Computed values

r2SCAN gives a neutral Oᵢ center in HfRuP (space group No. 157) (27-atom cell, from the pure elements) (remark: doubtful: two programs disagree under PBEsol) an E_form of -1.41 eV.
r2SCAN+D3(BJ) gives a N_Se center (site 4 of 4) in Hf₂ZrS₂Se₄ (space group No. 8) (1 in 12) a lattice parameter along the a axis of 13.66 Å, a lattice parameter b of 3.693 Å, a unit-cell parameter c of 8.793 Å, an avg. dopant–NN distance (3 neighbors) of 2.046 Å and a volume change per atom of -2.304 %.
PBE predicts that Pt substituting for Au in Zr2Au (space group I4/mmm) (1 in 9) has an energy of substitution of -0.82 eV.
HSE06 predicts that Rb substituting for K in K2NaCl3 (space group P-3m1) (1 in 8) has a calculated maximum bandgap in the neighbourhood of the Fermi energy of 6.508 eV and a calculated occupied-unoccupied gap of 6.508 eV.
HSE06@PBE predicts that the (100) surface of IrSbTe (space group Pca21) (12.8 Å film) has a calculated E_g (direct) of 0.775 eV.
PBE+D3(BJ) predicts that the (0001) surface of trigonal Te (space group P3121) (7.9 Å film) has a WF of 4.49 eV. As measured, Te (hexagonal, P3121) has a work function of 4.95 eV.
r2SCAN gives In₄AlGaAs₆ (space group No. 8) a highest Gamma-point phonon wavenumber of the calculated cell of 345.6 cm⁻¹.
SevenNet-l3i5 (machine-learned potential) predicts that the (110) surface of TiAg (space group No. 129) (6.0 Å film) has a surface energy σ of 1.22 J m-2.
LAK predicts that a Te_S center (next to 3 Nb) in NbSnS₄ (space group No. 164) (1 in 16) (remark: doubtful: it includes the strain energy of another functional's geometry) has an energy of substitution of 1.05 eV.
PBEsol predicts that the (010) surface of PtZnGa₂Al₂ (space group No. 160) (6.3 Å film) has a WF of 4.52 eV.
PBEsol predicts that ordered Al₀.₇₅Ga₀.₂₅As₀.₇₅Sb₀.₂₅ (space group No. 6) has a G_VRH of 36.95 GPa, an aggregate Young's modulus Y (VRH) of 93.43 GPa, a highest Gamma-point phonon wavenumber of the calculated cell of 363.1 cm⁻¹, an Al₄As₃Sb–Ga₄As₃Sb mixing energy (Pmm2 endmembers as reference) of 2.651 meV per atom, a ν_VRH of 0.264 and a theoretical Vickers hardness (H_v, empirical model) of 5.579 GPa.
PBE gives a neutral Ti-on-Mo antisite (next to 6 Si) in ZrTi3Mo4Si8 (space group C2) (32-atom cell) a DOS near E_F (about ±0.4 eV) of 0.640 states/eV per atom.
rigid-ion Morse (force field) predicts that the (110) surface of B3 ZnO (8.1 Å film) has a surface energy σ of 1.29 J m-2.
HSE06 predicts that the (11-20) surface of H₂Cd₂O₂BrCl (space group No. 156) (7.4 Å film) has a calculated band-gap energy of 4.22 eV.
LDA gives the (11-20) surface of NaCrS₂ (space group No. 164) (5.3 Å film) a calculated band-gap energy of 0.00 eV.
PBE gives TiSiO₄ (space group No. 3) a calculated maximum bandgap in the neighbourhood of the Fermi energy of 3.621 eV and a calculated occupied-unoccupied gap of 3.621 eV.
PBE predicts that a neutral V_Sn center in a sheet of ordered Sn₀.₅Ge₀.₅Se₂ (36-atom cell) has a calculated occupied-unoccupied gap of 0.037 eV.
LDA predicts that NaHg₂ (space group No. 191) has a DOS near E_F (about ±0.2 eV) of 0.340 states/eV per atom and an average Fermi velocity of 9.506 10⁵ m/s.
rev-vdW-DF2 predicts that a Bi_Hf center in ordered Ti₀.₅Hf₀.₅Se₂ (space group No. 164) (1 in 4) has a lattice parameter along the a axis of 3.700 Å and an avg. dopant–NN distance (6 neighbors) of 2.825 Å.
PBE gives Hf₂Nb₄B₅ (space group No. 5) an E_f of -0.52 eV/atom.
PBEsol gives MnFe₃ (space group No. 187) a V/N of 9.9 Å³/atom.
HSE06 gives a two-dimensional crystal of ordered SnS₀.₂₅Se₁.₇₅ (space group No. 6) (1 layer) (remark: doubtful) an electron affinity (EA) of 5.10 eV.
HSE06@PBE gives a sheet of 2H-SnS2 (space group P-3m1) (3 layers) an ionization potential (IP) of 7.22 eV. As measured, SnS2 (P-3m1) has an ionisation energy of 6.54 eV.
PBE gives a neutral V_Al center in ordered In₀.₅Al₀.₅N (space group No. 26) (32-atom cell) a calculated maximum bandgap in the neighbourhood of the Fermi energy of 0.727 eV and a calculated occupied-unoccupied gap of 0.310 eV. Experiment gives In0.5Al0.5N (alloy, wurtzite, P63mc) an optical gap of 2.56 eV (film, sputtered on sapphire, degenerate n-type 10^20-10^21 cm-3, Burstein-Moss shifted).
PBEsol gives FeNi2 (space group P2/m) a total magnetic moment per atom of 1.31 Bohr magnetons per atom. Measurements on FeNi2 (alloy, Fm-3m) find a saturation moment per atom of 1.444 μB (2 K, SQUID).
PBEsol gives an Al_Ni center (site 3 of 3) in Ni₃TeO₆ (space group No. 146) (1 in 12) (remark: doubtful: the moment doesn't fit the electron count, so bands are partly filled on this k-mesh) a net spin magnetization integrated over the cell of 5.464 Bohr magnetons and a maximum spin magnetic moment on a single atom of 1.425 Bohr magnetons.
r2SCAN predicts that a neutral V_N center (site 6 of 6) in Ga₂AlN₃ (space group No. 8) (36-atom cell) has an average nearest-neighbor outward relaxation at the defect site of -0.039 Å and a greatest distance moved by any host atom of 0.147 Å.
PBEsol gives the (10-10) surface of wurtzite MgSe (11.0 Å film) a surface energy σ of 0.46 J m-2.
PET-OMat-S (machine-learned potential) gives the (110) surface of zinc-blende Si₀.₅Ge₀.₅ (9.8 Å film, hydrogen-capped) an E_surf with the bulk solid and H₂ molecules as reference states of 0.157 J m-2.
PBEsol gives the (001) surface of HfTiSi (space group No. 63) (10.7 Å film) a WF of 3.92 eV.
PBE gives the (110) surface of MnFe₂Co (space group No. 99) (4.0 Å film) a mean NN distance of 2.400 Å, a film thickness (nucleus to nucleus) of 2.899 Å and a minimum atomic pair distance r_min of 2.353 Å.
vdW-DF-C09 predicts that an Ag_Sr center in cubic SrF₂ (1 in 8) (remark: doubtful: it includes the strain energy of another functional's geometry) has an energy of substitution of 9.78 eV.